First-principles data

Crystal & Space group & System & Method & Remark & Result & experimental value \\
\hline
CaIrP & Pmc2$_1$, orthorhombic & - & HSE03 & - & volume 19 Å³/atom & - \\
Ni2CoAl3 & Cmmm & on the lattice of Ru2CoAl3 & WC & - & net magnetic moment 0.1 μB/atom & - \\
LuSe$_5$ & Cmcm, orthorhombic & +1.5% biaxial strain in the (010) plane & r²SCAN+D3(BJ) & - & longest distance from Se to its first shell of neighbours 3.014 Å; strain normal to the (010) plane -1.034 % & - \\
Pb$_6$SnS$_3$Se$_4$ & Cm, monoclinic & - & r2SCAN & doubtful: it includes the strain energy of another functional's geometry & formation energy -0.6 eV/atom & - \\
Fe$_3$Cd$_2$B$_2$ & Cmmm, orthorhombic & on the lattice of Fe3Al2B2 & PBEsol+DMFT & - & largest lasting moment of a d shell in the paramagnet 1.377 μB; largest instantaneous moment of a d shell 2.007 μB; mass enhancement of the quasiparticles 2.522 & - \\
Ge2H2Cl4 & P21/c & - & HSE06+BSE & - & binding energy of the lowest direct exciton 1.849 eV; energy of the lowest bright exciton 3.710 eV; refractive index at 589 nm with excitons 1.822 & - \\
β-beryllium monoxide & - & - & Tersoff (force field) & - & volume 8 Å³/atom & volume = 6.97 Å³/atom (diffraction) \\
AuScO2 & R-3m & - & HSE06 & - & formation energy -2.3 eV/atom & - \\
LaCuSb$_2$O$_7$Cl & P4/mmm, tetragonal & at 3 GPa & r2SCAN & - & computed band gap 0.0 eV & - \\
scheelite-type SrZnF$_4$ & - & - & PBEsol & - & computed smallest direct gap 5.094 eV & - \\
GeIBr$_2$ & C2/m, monoclinic & at 2 GPa & rev-vdW-DF2 & - & mean electron effective mass 0.65 m_e & - \\
Zr$_2$FeN & P6$_3$/mmc, hexagonal & - & PBEsol & - & lowest optical phonon at the zone centre (negative if imaginary) 53.75 cm⁻¹ & - \\
La$_2$AgAuO$_4$ & P-1, triclinic & +2% uniaxial strain along [010] & PBEsol & - & hole mass (harmonic mean over directions) 0.746 m_e; energy relative to the unstrained cell 1.732 meV/atom; uniaxial stress, positive in tension 1.638 GPa & - \\
CSe$_2$ (carbon diselenide) & Cmce, orthorhombic & at 3 GPa & r²SCAN+D3(BJ) & - & volume 23 Å³/atom & - \\
MnSbS2Br & C2/m & -3% biaxial strain in the (001) plane & r2SCAN & - & net magnetic moment 1.0 μB/atom & - \\
BaCaMo$_2$O$_8$ & I-4, tetragonal & - & vdW-DF-C09 & doubtful: it includes the strain energy of another functional's geometry & formation energy -2.8 eV/atom & - \\
Pb4SnS2Se3 & R-3m & +1% biaxial strain in the (0001) plane & PBEsol & - & energy relative to the unstrained cell 1.247 meV/atom; mean in-plane stress, positive in tension 0.760 GPa & - \\
Cr2Pt3 & I4/mmm & - & PBEsol & doubtful & net magnetic moment 0.1 μB/atom & - \\
LiGa$_3$ & Cmmm, orthorhombic & - & AM05 & doubtful: it includes the strain energy of another functional's geometry & formation energy -0.2 eV/atom & - \\
La2Pd & Pnma & - & PET-OMat-S (machine-learned potential) & - & formation energy -0.5 eV/atom & - \\
WCrOs & Imma & - & MS-B86bl & - & density of states within about 0.2 eV of the Fermi level 0.835 states/eV per atom & - \\
SrCaSnGeSe4 & P2/m & - & HSE06 & doubtful: the cells may differ in a second way, such as a distortion that only some of them made, so their differences needn't come from the stated change & computed band gap 1.4 eV & - \\
NiAgAu2In2 & P3m1 & - & PBEsol & - & density of states within about 0.2 eV of the Fermi level 0.294 states/eV per atom; shear modulus (Hill average) 14.03 GPa; Young's modulus (Hill average) 40.47 GPa; elastic constant C11 154.6 GPa; elastic constant C12 136.7 GPa; elastic constant C13 87.03 GPa & - \\
In$_4$PAsSb$_2$ & I-42m, tetragonal & - & r2SCAN & - & formation energy -0.3 eV/atom & - \\
high-pressure clinoenstatite (MgSiO3) & C2/c & - & CHGNet 0.3.0 (machine-learned potential) & - & volume 10 Å³/atom & MgSiO3 (Pbca): volume = 10.42 Å³/atom (diffraction) \\
ScAgZnAl & F-43m, cubic & - & r2SCAN & - & bulk modulus 99 GPa & - \\
MgBeCd$_2$Te$_4$ & P3m1, trigonal & - & PBEsol & doubtful & static dielectric constant 10 & - \\
CaPb$_2$Te$_3$ & Immm, orthorhombic & -0.5% uniaxial strain along [010] & PBE0 & - & computed band gap 2.3 eV & - \\
Mg$_5$Y & P4/mmm, tetragonal & - & MEAM (force field) & doubtful: it relaxed to a cell whose proportions differ from the given one's by over 8% & volume 24 Å³/atom & - \\
MgB2O4 & I4/m & - & PBEsol & - & bulk modulus 59 GPa & - \\
WPd6Ga & P4/mmm & - & r2SCAN & - & volume 15 Å³/atom & - \\
C$_{10}$O$_{10}$Re$_2$ & C2/c, monoclinic & - & HSE12s & - & computed smallest direct gap 3.835 eV & - \\